C8H6Cl2LiN2O5 (P-1): calculated and measured properties

### Volume
| source | value | notes |
|---|---|---|
| r2SCAN+rVV10 | 11.61 Å³/atom | calculated |
| lab | 12.33 Å³/atom | 293 K, diffraction |
| lab | 12.07 Å³/atom | 120 K, diffraction |